First-principles data

## C [Ia-3]
r²SCANh results
theoretical smallest valence-to-conduction band separation at the same k-point: 3.40 eV
density: 3.61 g/cm^3
observed: C (diamond, Fd-3m): smallest direct gap 7.02 eV (single crystal, 295 K, type IIb, optical); C (fcc): density 3.515 g/cm³

## ScSbO3 [No. 148]
optB86b-vdW results
theoretical smallest valence-to-conduction band separation at the same k-point: 3.65 eV

## InS [No. 194]
HSE06+D3 results
theoretical smallest valence-to-conduction band separation at the same k-point: 1.70 eV
density: 4.80 g/cm^3
observed: InS (Pnnm): smallest direct gap 2.45 eV (single crystal, 290 K, electroreflectance); InS (orthorhombic, Pnnm): density 5.2 g/cm³ (298 K)

## CuSr3O4F [No. 127]
r²SCAN+U results
theoretical smallest valence-to-conduction band separation at the same k-point: 1.96 eV

## AlBe4SbTe4 [No. 160]
hybrid DFT (HSE06) results
theoretical smallest valence-to-conduction band separation at the same k-point: 2.43 eV

## NH4MgF3 [P-4m2]
hybrid DFT (HSE06) results
theoretical smallest valence-to-conduction band separation at the same k-point: 9.21 eV

## K2I4O11 [P1]
hybrid DFT (HSE06) results
theoretical smallest valence-to-conduction band separation at the same k-point: 4.37 eV
theoretical energy gap including spin-orbit interaction: 4.28 eV
density: 3.84 g/cm^3
formation energy ΔE_cp relative to the most competing phases: 23 meV atom⁻¹

## B22P4S3 [No. 166]
hybrid DFT (HSE06) results
theoretical smallest valence-to-conduction band separation at the same k-point: 3.15 eV